Calculated properties

We ran r²SCAN on thortveitite-type In2Ge2O7 and found that its mean atomic volume is 13 Å3/atom. When it is measured, the volume is 12.73 Å³/atom (300 K, diffraction).
When intermetallic TbZr2Ru3 [P4/mmm, #123] is calculated with r²SCAN, the ΔHf is -0.6 eV atom⁻¹.
When LiSrAs (lithium strontium arsenide) [Pnma, #62] is calculated with r²SCAN, the mean atomic volume is 23 Å3/atom. When it is measured, the volume is 23.13 Å³/atom (295 K, diffraction).
We ran r²SCAN on Zr7Pb2C6 [P-3m1] and found that its mean atomic volume is 16 Å3/atom.